- Zn₂SSe (P4̄m2), neutral V_Se defect, +3% biaxial (001) strain, 32-atom supercell, elemental reference states: PBE formation energy 3.51 eV
- (100) InPt₂As surface (Pmn2₁), film thickness 7.4 Å: MACE-MPA-0 (machine-learned potential) surface energy 0.90 J/m²
- TiSc₂N₃ (Immm): PBE density 4.621 g/cm³, mean distance to the nearest neighbour 2.180 Å, lattice constant a 3.115 Å, lattice constant b 4.422 Å, lattice constant c 9.383 Å, mean distance from Ti to its 6 nearest neighbours 2.172 Å
- V₂ZrN₃ (P3̄m1): r2SCAN density of states within about 0.2 eV of the Fermi level 0.713 states/eV per atom
- ReMoS₄ (C2/m): PBE+D3(BJ) mean spacing of the layers 6.031 Å
- GaIn₃Sb₄ (P4̄3m): SevenNet-l3i5 (machine-learned potential) longitudinal speed of sound in a polycrystal 3.146 km/s, transverse speed of sound in a polycrystal 1.576 km/s, elastic Debye temperature 161.1 K
- HfTi2N3 (P2/m), O substituting for N (site 4 of 4), 1 in 12: PBE substitution energy -1.46 eV
- pyrophanite (TiMnO₃): LDA largest spin moment on one atom 4.571 μB [experiment: ordered moment = 4.55 μB (powder, for Mn, 4.2 K, neutron diffraction)]
- NiAs₂ (Fm3̄m): PBE bulk modulus 113 GPa
- W (Im-3m), neutral H interstitial, 32-atom cell, from the pure elements: rSCAN (remark: doubtful: it includes the strain energy of another functional's geometry) formation energy 0.92 eV
- Ti₃SrBa₂O₉ (P4mm), neutral V_Ti defect (site 3 of 3), relative to the pure elements, supercell of 30 atoms: LDA (remark: doubtful: it includes the strain energy of another functional's geometry) formation energy 15.22 eV
- TiZrSi₄ (F222), Al_Si defect (next to 9 Si, 2 Ti and 3 Zr), on 1 of 24 sublattice sites: PBEsol lattice constant a 4.932 Å, lattice constant b 8.426 Å, lattice constant c 8.768 Å, mean distance from the doped site to its 14 nearest neighbours 2.896 Å, change in volume per atom 0.691 %
- (001) FeSi-type OsSi surface (P2₁3), film thickness 4.7 Å: PBEsol mean distance to the nearest neighbour 2.425 Å, distance between the film's outermost nuclei 3.368 Å, shortest distance between two atoms 2.396 Å
- (100) tetragonal ZrO₂ surface, film thickness 21.7 Å: HSE06@PBE calculated smallest direct gap 5.544 eV [experiment: ZrO2 (tetragonal, P42/nmc): smallest direct gap = 5.87 eV (film, nanostructure, 5 nm layers in Al2O3 nanolaminate, Al2O3 absorption subtracted, optical transmission and reflection)]
- TeSe2 (C2): PET-MAD-S 1.6 (machine-learned potential) (remark: doubtful: it relaxed to a cell whose proportions differ from the given one's by over 8%) volume 31.1 Å³ per atom
- MnAlGe, (100) film, about 8 Å thick, with Fe for the outermost Mn: PBEsol mean distance to the nearest neighbour 2.449 Å, height between the outermost atoms 6.134 Å, distance from a replaced site to the nearest atom of the rest of the film 2.377 Å
- NiPdSi₂ (Pmc2₁), neutral Oᵢ defect, relative to the pure elements, supercell of 32 atoms: PBE formation energy 0.11 eV
- Rb₃Cl₂Br (P6̄m2), S_Br defect, on 1 of 4 sublattice sites: PBE calculated widest gap near the Fermi level 3.217 eV, calculated gap between filled and empty levels 0.000 eV
- (110) Ga₂PAs surface (Pmc2₁), film thickness 10.3 Å: HSE06@PBE calculated smallest direct gap 1.938 eV [experiment: GaP0.5As0.5 (alloy, F-43m): smallest direct gap = 2.04 eV (polycrystal, 1e+17 carriers per cm³, 300 K, electroreflectance)]
- (010) MoWNb surface (Fmm2), film thickness 4.6 Å: PET-OMat-S (machine-learned potential) surface energy 2.63 J/m²
- Ba2LiOsO6 (Fm-3m), (110) surface, 11.4 Å film: PBEsol mean distance to the nearest neighbour 2.062 Å, distance between the film's outermost nuclei 10.99 Å, shortest distance between two atoms 1.798 Å
- RhLi₄H₄ (I4/m), Ni_Rh defect, on 1 of 4 sublattice sites: r2SCAN (remark: doubtful: it includes the strain energy of another functional's geometry) substitution energy 1.18 eV
- SnSiGe₂ (P4̄m2), neutral V_Si defect, relative to the pure elements, supercell of 32 atoms: revPBE+D3(BJ) (remark: doubtful: it includes the strain energy of another functional's geometry) formation energy 1.70 eV
- (112̄0) SnGeTe₂ surface (R3m), film thickness 10.7 Å: PBEsol mean distance to the nearest neighbour 2.811 Å, distance between the film's outermost nuclei 8.762 Å, shortest distance between two atoms 2.642 Å